With PBE+rVV10L, we obtain for Ti<sub>2</sub>CSi (R-3m) (at 2 GPa) a V/N of 13 Å³/atom. Calculations on Cu<sub>3</sub>S<sub>2</sub>Se (P-6m2) (+1.2% [0001] uniaxial strain) with GGA-PBEsol yield a V/N of 17 Å³/atom. With PBE+D3, we obtain for GaAlN<sub>2</sub> (P3m1) (P3m1-ordered, unlike-pair fraction 50%) a V/N of 11 Å³/atom. With SevenNet-l3i5 (machine-learned potential), we obtain for Pb<sub>3</sub>ZrO<sub>5</sub> (I4/mcm) a V/N of 17 Å³/atom. With MACE-MPA-0 (machine-learned potential), we obtain for Pb<sub>2</sub>ZrGeN<sub>4</sub> (Cm) a V/N of 17 Å³/atom. With r2SCAN+rVV10, we obtain for ZnSnO<sub>3</sub> (R3m) a V/N of 12 Å³/atom. With SevenNet-l3i5 (machine-learned potential), we obtain for Sb<sub>2</sub>O<sub>3</sub> (P-3m1) a V/N of 14 Å³/atom. When Sb2O3 (Fd-3m) is measured, the volume is 17.34 Å³/atom (diffraction). With MACE-MPA-0 (machine-learned potential), we obtain for La<sub>4</sub>Y<sub>2</sub>O<sub>9</sub> (C2/m) (at 10 GPa) a V/N of 14 Å³/atom. Calculations on PbGe7 (Pmm2) with r²SCAN yield a V/N of 25 Å³/atom. Calculations on α-MgCl<sub>2</sub> (R-3m) (+2% (0001) biaxial strain) with PET-OMat-S+D3(BJ) (machine-learned potential) yield a V/N of 23 Å³/atom. As measured, unstrained MgCl2 (R-3m) has a volume of 21.88 Å³/atom (diffraction). With optB86b-vdW, we obtain for Mn<sub>3</sub>Al (I4/mmm) (+2% (001) biaxial strain) a V/N of 12 Å³/atom. Calculations on In2Ga3Al3N8 (Cm) (+0.5% uniaxial strain along [001]) with GGA-PBE yield a V/N of 12 Å³/atom. Calculations on Pb<sub>2</sub>SnTiO<sub>6</sub> (P4/mmm) (at 12 GPa) with GGA-PBE yield a V/N of 13 Å³/atom. With SevenNet-l3i5+D3(BJ) (machine-learned potential), we obtain for K<sub>2</sub>CaH<sub>2</sub>Cl<sub>2</sub> (P4/mmm) a V/N of 26 Å³/atom. With GGA-PBEsol, we obtain for ScGaN2 (I41/amd) a V/N of 10 Å³/atom. With PET-MAD-S 1.6 (machine-learned potential), we obtain for ScTi<sub>4</sub>TaGa<sub>8</sub> (C2/m) (-1% [001] uniaxial strain) a V/N of 16 Å³/atom. Calculations on thortveitite-type In<sub>2</sub>Ge<sub>2</sub>O<sub>7</sub> (-1% [001] uniaxial strain) with GGA-PBEsol yield a V/N of 13 Å³/atom. In experiments on unstrained In2Ge2O7 (C2/m), the volume is 12.54 Å³/atom (diffraction). Calculations on SnPbS<sub>2</sub> (P4/nmm) with GGA-PBEsol yield a V/N of 25 Å³/atom. Calculations on Tl<sub>2</sub>Ga<sub>2</sub>SSe<sub>3</sub> (P3m1) with PBE+D3(BJ) yield a V/N of 27 Å³/atom. With GGA-PBEsol, we obtain for ScSn<sub>3</sub>Si<sub>4</sub> (Pm-3m) (-1.5% (001) biaxial strain) a V/N of 21 Å³/atom. Calculations on Ti<sub>4</sub>CrC<sub>5</sub> (R-3m) (-1% (0001) biaxial strain) with MACE-MPA-0 (machine-learned potential) yield a V/N of 10 Å³/atom. Calculations on CoCuAl2 (P4/mmm) (+0.75% uniaxial strain along [100]) with GGA-PBE yield a V/N of 13 Å³/atom. With rigid-ion Morse (force field), we obtain for Sr<sub>2</sub>TiSnO<sub>6</sub> (Fm-3m) (+1% (001) biaxial strain) a V/N of 13 Å³/atom. Calculations on Mg<sub>2</sub>TiSiO<sub>6</sub> (R3) (-2% [1-100] uniaxial strain) with RPBE yield a V/N of 10 Å³/atom.